formula, symmetry, case, functional, remark, ionisation energy [eV], experimental value
MgKAs (11-20), P63mc, 4.5 Å thin film, HSE06@PBE, -, 3.42, -
InSb, -, "(110) film, about 9 Å thick, with As for the outermost Sb", HSE06 hybrid DFT, -, 5.10, -
Mo2S3Se, Pm, "sheet, 1 layer", DFT-LDA, doubtful, 5.63, -
LiPS3 (1 1 0), C2/m, 16.9 Å thin film, PBE0@PBE, -, 7.52, -
SnSb2Te4, -, "Bi replacing Sb (Bi(Sb)) in a sheet, 1 in every 8 substituted", WC, -, 4.99, -
ordered GaAs0.8Sb0.2 (1 0 0), Imm2, 8.2 Å thin film, DFT (PBE), -, 4.80, -
1T-SnSe2, P-3m1, "sheet, 1L nanosheet", r2SCAN+rVV10, -, 6.30, -
CdPb3O4, P4mm, "sheet, 1 layer", PBE0@PBE, doubtful, 5.49, -
ZnO, P42/mnm, "(110) surface, 5.9 Å film", r2SCAN+D3(BJ), -, 6.58, ZnO (P63mc): ionisation energy 7.92 eV
orthorhombic GeS, -, "sheet, 2 monolayers", vdW-DF-cx, -, 4.99, "GeS (orthorhombic (GeS-type, Pnma)): ionisation energy 5.7 eV (photoemission)"
HfZrO4, I41/a, "(110) surface, 5.4 Å film", WC, -, 5.11, -
HfS3, P21/m, "sheet, 2 layers", optB86b-vdW, -, 6.03, -
TiO2 (0 1 0), Pnma, 7.5 Å thin film, HSE06 hybrid DFT, -, 8.78, "TiO2 (anatase, I41/amd): ionisation energy 7.3 eV (valence band maximum relative to vacuum)"
zinc-blende SiGe, F-43m, "(110) surface, 9.8 Å film, hydrogen-capped", DFT (PBE), -, 4.59, -
BiSbTe3, P2/m, "sheet, 2 layers", PBE+D3(BJ), -, 4.79, -
InGaN2, P3m1, "(11-20) surface, 10.1 Å film", HSE06@PBE, -, 6.08, -